Simulation summary

When CdI2-type TiCl2 [P-3m1] is calculated with HSE06+D3, the theoretical band gap is 2.43 eV.
When CdPb3S4 [Pm-3m, cubic] is calculated with r²SCAN+rVV10, the shear modulus is 32 GPa and the Young's modulus is 83 GPa.
We ran r²SCAN on the (010) surface of Co5Ni7 [Cmmm] and found that its surface energy is 2.61 J/m2.
When La6Ir2O [P21/c] is calculated with linear response in r²SCAN, the electron-phonon coupling λ in r2SCAN is 0.57.
We ran r²SCAN+rVV10 on W3Mn [Fm-3m] and found that its theoretical band gap is 0.00 eV.
We ran r²SCAN on the (331) facet of cobalt digermanide [Fm-3m, cubic] (spin-paired calculation) and found that its work function is 4.74 eV.
When Al3Hf3C5 [P63/mmc, hexagonal] is calculated with r²SCAN, from the Fermi surface, the mean plasma frequency is 3.63 eV.
We ran r²SCAN on Al4RhCa [Pmma, orthorhombic] and found that its volume is 18.4 Å³/atom.
When MoNbCN [Pmm2, orthorhombic] is calculated with PBEsol, the shear modulus is 240 GPa and the Young's modulus is 587 GPa.
We ran r²SCAN+rVV10 on NbZrCa2O6 [P21/c, monoclinic] and found that its formation energy is -3.36 eV/atom.
We ran HSE06+D3 on InGe2Se [P-3m1, trigonal] and found that its volume is 25.3 Å³/atom.
When W5Se4S6 [R3m, rhombohedral] (temperature: 300) is calculated with Boltzmann equation in r²SCAN+D4, the mean lattice thermal conductivity at 300 K by the Boltzmann equation in r2SCAN is 90.11 W/(m K), the mean width of the phonons, as a share of their frequency, in r2SCAN with dispersion forces at 300 K is 0.2 % and the share of the lattice thermal conductivity that is tunnelling between modes at 300 K by the Boltzmann equation in r2SCAN is 0.00 %.
When VNb2B6 [R-3m, rhombohedral] is calculated with r²SCAN, the density is 6.26 g/cm³, the energy above competing phases is 29 meV/atom, the cohesive energy is 6.81 eV/atom and the states at Fermi level is 0.30 per eV per atom.
We ran phonons at Γ and the response to a field (r²SCAN+rVV10) on Cu2Ga2Te3Se [C2] and found that its static permittivity, as AMSET was given it is 13.1 and its polar phonon's effective energy is 26 meV.
When GeSiS4 [I-4, tetragonal] is calculated with HSE06, the theoretical band gap is 3.48 eV.
In experiments on Mg3N2 (Ia-3), the cohesive energy is 439.58 kcal/mol (0 K). In experiments on Mg3N2 (cubic, Ia-3), the density is 2.71 g/cm³ (298 K). When trimagnesium dinitride [R-3m, rhombohedral] is calculated with r²SCAN, the density is 2.32 g/cm³ and the cohesive energy is 3.59 eV/atom.
We ran r²SCAN on the (111) facet of MnGeO4 [P21/c, monoclinic] and found that its surface energy is 1.61 J/m2.
When the (211) facet of Ir3Ni [Pm-3m, cubic] is calculated with r²SCAN, the surface energy is 2.67 J/m2.
We ran G₀W₀@r²SCAN on ringwoodite (dimagnesium silicate) and found that its theoretical least direct gap by G0W0 with spin-orbit coupling is 8.66 eV and its theoretical excess of the least direct gap over the band gap by G0W0 with spin-orbit coupling is 0.02 eV.
We ran r²SCAN on Ir5Rh3Sb8Se6S2 [P1, triclinic] and found that its bulk modulus is 136 GPa.
We ran PBEsol on MgSi11C11 [P3m1, trigonal] and found that its formation energy is -0.23 eV/atom.
We ran r²SCAN0 on ReWBa2Rb3SiO12 [P-1, triclinic] and found that its theoretical band gap is 3.81 eV.
In the lab, BiNiO3 (P-1) shows an ordered moment of 1.76 μB (for Ni, 5 K, neutron powder diffraction). When bismuth nickel oxide [Pnma, orthorhombic] is calculated with r²SCAN+U, the largest atomic moment is 1.68 μB, the magnetisation is 0.00 T and the lead of parallel spins over the best other order is -14.4 meV per magnetic atom.
We ran HSE06 on Th2CaO5 [P21/c, monoclinic] and found that its theoretical least direct gap is 5.67 eV, its theoretical band gap with spin-orbit coupling is 5.54 eV, its density is 8.18 g/cm³ and its energy above competing phases is 151 meV/atom.